Computed values

r²SCAN run on L12 Pt3Pb in Pm-3m, no. 221 finished: density = 19.19 g/cm³, cohesive energy = 5.08 eV/atom, states at Fermi level = 0.291 per eV per atom
r2SCAN+U run on Cs3Co2O5 in Cm, no. 8 (remark: the magnetic order is undecided) finished: largest atomic moment = 2.87 μB, magnetisation = 0.05 T, lead of parallel spins over the best other order = -287 meV per magnetic atom
r2SCAN+U run on K4Ba3V4O15 in R-3m finished: volume = 20 Å³/atom
r2SCAN+U run on LiMg2Mn2CrO8 in Cm (remark: the magnetic order is undecided) finished: largest atomic moment = 2.66 μB, magnetisation = 0.74 T, lead of parallel spins over the best other order = -0.1 meV per magnetic atom
r2SCAN+rVV10 run on Cs2LiYBi2 in Ibam, no. 72 finished: volume = 41 Å³/atom
r2SCAN+rVV10 run on MgGe2N2 in P-3m1, no. 164 finished: bulk modulus = 56 GPa
r2SCAN+D4 run on gamma-silver monoiodide finished: density = 5.58 g/cm³, energy above competing phases = 10 meV/atom [measured: density 5.69 g/cm³ (miersite, cubic, 298 K, X-ray cell volume)]
PBE run on TaFeB in P-62m, no. 189 finished: formation energy = -0.6 eV/atom
r2SCAN+U run on VOClF in Ima2, no. 46 finished: magnetic moment = 0.2 μB/atom
a learned potential, on a structure that the potential relaxed and DFT didn't run on BiNiReO6 in P-1 finished: volume by a learned potential, on a structure that it relaxed and DFT didn't = 14.94 Å³ per atom, formation energy by a learned potential, on a structure that it relaxed and DFT didn't = -1.377 eV per atom, energy above rivals by a learned potential, on a structure that it relaxed and DFT didn't = 65 meV per atom
HSE06 run on LaInBr4 in P2/c, no. 13 finished: computed least direct gap = 3.50 eV
r2SCAN+rVV10 run on silicon diarsenide in P-3, no. 147 finished: formation energy = 0.0 eV/atom [measured: SiAs2 (Pbam): formation enthalpy -11.1 kJ/mol, or -0.03835 eV/atom (298 K, direct synthesis drop calorimetry)]
PBE run on InZr2F9 in P321, no. 150 finished: formation energy = -3.4 eV/atom
r2SCAN+rVV10 run on KNaPd2S4 in P2_1/m, no. 11 finished: volume = 21 Å³/atom
r2SCAN+U run on K2CrO3 in Cmc2_1, no. 36 (remark: the magnetic order is undecided) finished: largest atomic moment = 1.52 μB, magnetisation = 0.21 T, lead of parallel spins over the best other order = 0.0 meV per magnetic atom
PBE run on LaCuO2 in Pnnm, no. 58 finished: computed band gap = 2.3 eV
PBE run on Ba3MoO6 in Fm-3m, no. 225 finished: computed band gap = 2.1 eV
r²SCAN run on Na2AgFeF6 in P21/c finished: largest atomic moment = 4.01 μB, magnetisation = 0.00 T, lead of parallel spins over the best other order = -3 meV per magnetic atom
r²SCAN run on potarite (PdHg) in P4/mmm finished: volume = 18 Å³/atom [measured: volume 16.91 Å³/atom (diffraction)]
PBEsol run on MgNiSi2 in Cmcm, no. 63 finished: density = 4.18 g/cm³, states at Fermi level = 0.30 per eV per atom
HSE06 run on IrPSe in R3, no. 146 finished: computed least direct gap = 2.86 eV
LDA against the same mixture run on WNiIr in P2_1/m, no. 11, compare: mixture finished: energy in LDA above the mixture of its competing phases = 31 meV per atom
r²SCAN run on Lu2NbO5(OH) in P2/c, no. 13 finished: magnetic moment = 0.0 μB/atom
HSE06 run on Mg3TeSeS in Cc, no. 9 finished: computed least direct gap = 3.60 eV